DFT results

- TiReSi (10-10) surface [P-62m], thickness t = 13.7 Å: DFT-r2SCAN E_vac − E_F 4.6 eV
- CuZr2 (110) surface [C2/m], thickness t = 9.0 Å: r2SCAN+D3(BJ)-ATM E_vac − E_F 3.3 eV
- Co2NiSi6 (100) surface [Immm], thickness t = 3.8 Å: DFT-PBE E_vac − E_F 4.7 eV
- Hf2TiN3 (100) surface [C2/m], thickness t = 19.9 Å: DFT-r2SCAN E_vac − E_F 2.4 eV
- body-centered cubic lithium metal (110) surface, thickness t = 7.3 Å: DFT-PBE E_vac − E_F 3.3 eV; vs expt.: Li (Im-3m): work function 2.93 eV
- ordered SnS0.5SeTe0.5 [Pm], atomically thin sheet, thickness of 2 layers: DFT (LDA) (remark: doubtful) E_vac − E_F 5.7 eV
- Ti3NbN4 (100) surface [I4/mmm], thickness t = 6.4 Å: DFT-PBE E_vac − E_F 2.8 eV
- molybdenum diphosphide (010) surface [Cmc21], thickness t = 5.6 Å: DFT-PBEsol E_vac − E_F 5.0 eV
- orthorhombic Ni3Sn2 (001) surface, thickness t = 16.4 Å: DFT-r2SCAN E_vac − E_F 4.7 eV
- ordered Sn2.5Ge2.5H2, atomically thin sheet, fluorine replacing the outermost hydrogen: DFT-PBE E_vac − E_F 6.9 eV
- Fe2CoNi (110) surface [P4/mmm], thickness t = 5.1 Å: DFT (LDA) E_vac − E_F 5.2 eV
- GaAl5 (100) surface [C2/m], thickness t = 12.0 Å: DFT-PBEsol E_vac − E_F 4.2 eV
- ordered Zr0.5Ti0.5FeH (010) surface [Amm2], thickness t = 6.0 Å: DFT-r2SCAN (remark: doubtful) E_vac − E_F 3.6 eV
- TiNbO4 (100) surface [Cmmm], thickness t = 13.2 Å: DFT-PBEsol E_vac − E_F 4.8 eV
- W2CSi (11-20) surface [P-6m2], thickness t = 7.4 Å: DFT-PBE E_vac − E_F 4.4 eV
- B20 RuGe (001) surface [P213], thickness t = 9.7 Å: DFT-HSE06 E_vac − E_F 4.7 eV
- Si2CGe (100) surface [Pmn21], thickness t = 5.0 Å: DFT-r2SCAN E_vac − E_F 5.2 eV
- Na2Au [I4/mcm], (101) surface, 6.5 Å film: vdW-DF-cx E_vac − E_F 2.2 eV
- NbMoS2Se2, atomically thin sheet: DFT-PBEsol (remark: doubtful) E_vac − E_F 5.8 eV
- NaCl-type cadmium selenide (110) surface, thickness t = 12.0 Å: DFT-PBEsol E_vac − E_F 5.0 eV
- tungsten (111) surface, thickness t = 10.9 Å: WC E_vac − E_F 4.2 eV; vs expt.: work function 4.47 eV (single crystal, (111) face, clean surface)
- C54 titanium disilicide (001) surface, thickness t = 4.3 Å: DFT-PBEsol E_vac − E_F 4.0 eV; vs expt.: TiSi2 (Fddd): work function 3.95 eV
- Ag3Zn (111) surface [Pm-3m], thickness t = 4.6 Å: vdW-DF E_vac − E_F 4.3 eV
- ordered Ta0.5Nb0.5C (110) surface [P4/mmm], thickness t = 6.7 Å: DFT-PBEsol E_vac − E_F 3.6 eV
- LiFeP (100) surface [P4/nmm], thickness t = 9.1 Å: r2SCAN+rVV10 (remark: doubtful) E_vac − E_F 4.4 eV
- L12 TiPd3 (111) surface, thickness t = 4.5 Å: DFT-PBEsol E_vac − E_F 5.1 eV
- Pd5AlI2 [I4/mmm], atomically thin sheet, 1 layer thick: DFT-PBE E_vac − E_F 4.3 eV
- alpha-manganese(II) telluride (11-20) surface, thickness t = 8.4 Å: DFT (LDA) (remark: not the ground state) E_vac − E_F 4.9 eV; vs expt.: MnTe (P63/mmc): work function 5.14 eV (film, UPS)
- La3Sc (100) surface [Imm2], thickness t = 5.4 Å: optB88-vdW E_vac − E_F 3.0 eV
- Hf2Au (001) surface [I4/mmm], thickness t = 11.5 Å: PW91 E_vac − E_F 4.1 eV
- Fe2Co (010) surface [Fmmm], thickness t = 10.1 Å: DFT-PBE E_vac − E_F 4.8 eV
- PtCuSn2 (010) surface [Pnnm], thickness t = 10.7 Å: DFT-PBE E_vac − E_F 4.4 eV